DFT results

Sb<sub>2</sub>AsTe (P-3m1); r2SCAN+rVV10; volume 29 Å³/atom
Ruddlesden-Popper K<sub>3</sub>Ni<sub>2</sub>F<sub>7</sub>; r2SCAN+U; energy of formation -2.7 eV/atom
intermetallic Pd<sub>3</sub>PtIn<sub>4</sub> (Im-3m); r2SCAN; density 11.55 g/cm³; cohesive energy 3.99 eV/atom; states at Fermi level 0.31 per eV per atom
AgCuHgGeTe4 (I-4); HSE06; calculated least direct gap 0.28 eV; density 6.50 g/cm³; energy above competing phases 5 meV/atom
intermetallic FeCo<sub>4</sub>Al (P3m1); r2SCAN; volume 11 Å³/atom
ordered ScSb<sub>0.5</sub>P<sub>0.5</sub> (P6<sub>3</sub>/mmc); r2SCAN; net moment 0.0 μB/atom
Ba10Bi4O3 (I4/mmm); the Boltzmann equation for a metal (r2SCAN, scaled by Ziman's formula, with PBEsol's spin-orbit correction); phonon-limited resistivity at 77 K by Ziman's formula in r2SCAN, with any correction for spin-orbit coupling 27.18 μΩ cm
AuSb3 (R-3m), (10-17) surface; r2SCAN+rVV10; work function 4.5 eV
Au2S (Pn-3m); TASK; calculated excess of the least direct gap over the band gap in TASK 0.00 eV
La2Al2Ge3 (C2/m); Meep, on r2SCAN+rVV10; wire-grid extinction ratio at 193 nm 14.1 dB; wire-grid transmittance at 193 nm 31 %
Ba3Al2Sb4 (Pnma); HSEsol; calculated band gap 1.0 eV
Na<sub>2</sub>Zn<sub>2</sub>Si<sub>2</sub>O<sub>7</sub> (Ama2), (100) facet; r2SCAN (remark: may be polar); surface energy 1.2 J/m2
intermetallic SrCu<sub>9</sub>Zn<sub>2</sub> (I4<sub>1</sub>/amd), wavelength: 633, thickness: 10; PBEsol; least plasma energy over polarisations 4.16 eV; ratio of the second-greatest to the greatest of the three principal plasma energies 0.81; reflectance at 633 nm 78 %; plasmonic quality −ε1/ε2 at 633 nm 1.81; lightness L* 85; redness a* 6
Cs2PtC2 (P-3m1), (10-10) surface; r2SCAN; ionization energy 1.4 eV
laurionite (lead hydroxychloride); r2SCAN; shear modulus 11 GPa; Young's modulus 30 GPa
cadmium telluride, temperature: 300; Boltzmann equation in r2SCAN+rVV10; mean lattice thermal conductivity in r2SCAN with dispersion forces at 300 K 5.49 W/(m K); lattice thermal conductivity in its worst direction at 300 K by the Boltzmann equation in r2SCAN 5.49 W/(m K); ratio of the best direction's lattice thermal conductivity to the worst's at 300 K by the Boltzmann equation in r2SCAN 1.00; mean width of the phonons, as a share of their frequency, at 300 K by the Boltzmann equation in r2SCAN 2.73 %; share of the lattice thermal conductivity that is tunnelling between modes at 300 K by the Boltzmann equation in r2SCAN 1.61 %; vs measured: thermal conductivity 7.5 W/(m K) (300 K)
palladium copper phosphide (Pd<sub>5</sub>CuP) (P4/mmm); Meep, on r2SCAN; wire-grid extinction ratio at 248 nm 18.0 dB; wire-grid transmittance at 248 nm 42 %
MgSb<sub>2</sub>O<sub>4</sub> (P4<sub>2</sub>/mbc); HSE06; energy of formation -1.8 eV/atom
Zn2SnSiN4 (Pmn21); ensemble Monte Carlo (on r2SCAN's valleys corrected by HSE06); mean velocity of electrons over their first 50 nm at 100 kV/cm 1.98 10⁷ cm/s; drift velocity of electrons at 100 kV/cm 2.16 10⁷ cm/s
antipovite (Cu<sub>5</sub>O<sub>2</sub>(PO<sub>4</sub>)<sub>2</sub>), temperature: 300; r2SCAN+U; share of the heat-carrying phonons' scattering that is by four-phonon collisions at 300 K by the Boltzmann equation in r2SCAN+U 27.5 %; free path beyond which half of the heat is carried at 300 K by the Boltzmann equation in r2SCAN+U 2.5 nm
intermetallic Ti<sub>3</sub>Pt<sub>2</sub>Zn (Pmma), (100) facet; r2SCAN; surface energy 1.9 J/m2
intermetallic Li<sub>6</sub>CuIn<sub>12</sub> (R-3); r2SCAN+rVV10; width of the hyperbolic range of photon energy 0.00 eV; chroma C* 1; lightness L* 92; redness a* 0.00; yellowness b* 1; least plasma energy over polarisations 4.79 eV
chalcopyrite zinc silicon arsenide (I-42d); r2SCAN+rVV10 with independent particles and HSE06's gap; spread of the onset of absorption between polarisations 0.13 eV; electronic permittivity by independent particles 10.36; limiting solar efficiency of a film 500 nm thick 13.1 %; absorption coefficient at 589 nm 0.10 per μm; vs measured: electronic permittivity 10.308 (in the basal plane)
zirconium platinum germanide (ZrPtGe) (Pnma), (112) facet; r2SCAN; work function 4.4 eV